Simulation summary

According to DFT-PBE, SnPbSi6 [R3m, #160] (remark: without LO-TO splitting) has a highest Γ-point phonon frequency of 425 1/cm. At the DFT-PBEsol level, InGa2Al2N5 [R3m, #160] (remark: without LO-TO splitting) shows a highest Γ-point phonon frequency of 804 1/cm. At the Tersoff (force field) level, Ge3Si5 [Amm2] (+1.5% biaxial strain in the (001) plane) (remark: without LO-TO splitting) shows a highest Γ-point phonon frequency of 494 1/cm. At the DFT-PBEsol level, CuCoAl2 [Fm-3m, #225] (remark: without LO-TO splitting) shows a highest Γ-point phonon frequency of 331 1/cm. At the DFT-PBE level, LaF3 (lanthanum fluoride) [Pnma, #62] (ε_[100] = +1%, uniaxial) (remark: without LO-TO splitting) shows a highest Γ-point phonon frequency of 430 1/cm. At the GFN1-xTB (tight binding) level, Ga6N5P [Cm, #8] (remark: without LO-TO splitting) shows a highest Γ-point phonon frequency of 477 1/cm. According to DFT-r2SCAN, K2PtCl6-type rubidium hafnium chloride (remark: without LO-TO splitting) has a highest Γ-point phonon frequency of 334 1/cm. At the PET-OMat-S (machine-learned potential) level, ZrSi3C2Ge2 [P3m1, #156] (remark: without LO-TO splitting) shows a highest Γ-point phonon frequency of 709 1/cm. At the MACE-MPA-0 (machine-learned potential) level, β-NiZn [Pm-3m] (remark: without LO-TO splitting) shows a highest Γ-point phonon frequency of 214 1/cm. According to PET-OMat-S (machine-learned potential), Ni4AgAuSn2 [R3m, #160] (remark: without LO-TO splitting) has a highest Γ-point phonon frequency of 189 1/cm. At the DFT-PBE level, ThCr2Si2-type LaPd2As2 (under biaxial strain of +1% in the (001) plane) (remark: without LO-TO splitting) shows a highest Γ-point phonon frequency of 230 1/cm. At the MACE-MPA-0 (machine-learned potential) level, HfO [Fm-3m] (on the lattice of HfC) (remark: without LO-TO splitting) shows a highest Γ-point phonon frequency of 189 1/cm. According to PET-OMAD-S (machine-learned potential), ordered AlAs0.25P0.75 [P-43m, #215] (remark: without LO-TO splitting) has a highest Γ-point phonon frequency of 420 1/cm. At the DFT-PBEsol level, C11b Cr2Al (remark: without LO-TO splitting) shows a highest Γ-point phonon frequency of 395 1/cm. According to PET-OMat-S (machine-learned potential), BiSbSTe2 [R3m, #160] (remark: without LO-TO splitting) has a highest Γ-point phonon frequency of 171 1/cm. At the PET-OMat-S (machine-learned potential) level, Heusler TaRu2Al (remark: without LO-TO splitting) shows a highest Γ-point phonon frequency of 294 1/cm. At the PET-OMat-S (machine-learned potential) level, RuAg3 [Cmmm, #65] (remark: without LO-TO splitting) shows a highest Γ-point phonon frequency of 183 1/cm. At the SevenNet-l3i5 (machine-learned potential) level, Ba3W2O8 [R-3m, #166] (remark: without LO-TO splitting) shows a highest Γ-point phonon frequency of 840 1/cm. At the DFT (LDA) level, CuAsCl4 [C2/m, #12] (remark: without LO-TO splitting) shows a highest Γ-point phonon frequency of 292 1/cm. At the r²SCAN+rVV10 level, Sr2TiSnO6 [I4/m, #87] (ε_[100] = +1.6%, uniaxial) (remark: without LO-TO splitting) shows a highest Γ-point phonon frequency of 810 1/cm. According to DFT-PBEsol, TaIrCo2 [P4/mmm] (remark: without LO-TO splitting) has a highest Γ-point phonon frequency of 244 1/cm. At the DFT-PBEsol level, ScMg2Se3F [P-6m2, #187] (under biaxial strain of -3% in the (0001) plane) (remark: without LO-TO splitting) shows a highest Γ-point phonon frequency of 390 1/cm. According to MACE-MPA-0 (machine-learned potential), WPO5 [P4/nmm, #129] (remark: without LO-TO splitting) has a highest Γ-point phonon frequency of 1043 1/cm. At the MACE-MPA-0 (machine-learned potential) level, CoMn3B2 [Fmm2] (remark: without LO-TO splitting) shows a highest Γ-point phonon frequency of 468 1/cm. At the DFT-r2SCAN level, perovskite KTO (under biaxial strain of -1% in the (001) plane) (remark: without LO-TO splitting) shows a highest Γ-point phonon frequency of 557 1/cm. In experiments on unstrained KTaO3 (Pm-3m), the highest zone-centre phonon is 543 cm⁻¹ (powder, 300 K, infrared reflectivity). At the SevenNet-l3i5 (machine-learned potential) level, rutile titanium dioxide [P4_2/mnm, #136] (under biaxial strain of -1.5% in the (001) plane) (remark: without LO-TO splitting) shows a highest Γ-point phonon frequency of 783 1/cm. As measured, unstrained TiO2 (rutile, P42/mnm) has a highest zone-centre phonon of 826 cm⁻¹ (Raman). At the r²SCAN+D3(BJ)-ATM level, γ-gallium selenide (under biaxial strain of +3% in the (0001) plane) (remark: without LO-TO splitting) shows a highest Γ-point phonon frequency of 298 1/cm. Experiment gives unstrained GaSe (γ, R3m) a highest zone-centre phonon of 307.4 cm⁻¹ (single crystal, 298 K, A1 mode, Raman scattering). At the SevenNet-0 (machine-learned potential) level, HfSiC2 [P6_3mc, #186] (remark: without LO-TO splitting) shows a highest Γ-point phonon frequency of 794 1/cm. At the MACE-MPA-0 (machine-learned potential) level, LiHgAs3O6 [R3, #146] (remark: without LO-TO splitting) shows a highest Γ-point phonon frequency of 780 1/cm. According to EAM (force field), Ti2CuAl2 [R3m] (remark: without LO-TO splitting) has a highest Γ-point phonon frequency of 277 1/cm. According to PET-OMAD-S (machine-learned potential), NbN [Fm-3m] (at 4 GPa) (remark: without LO-TO splitting) has a highest Γ-point phonon frequency of 450 1/cm. According to MACE-MPA-0 (machine-learned potential), TlAuP2 [R3m, #160] (remark: without LO-TO splitting) has a highest Γ-point phonon frequency of 224 1/cm.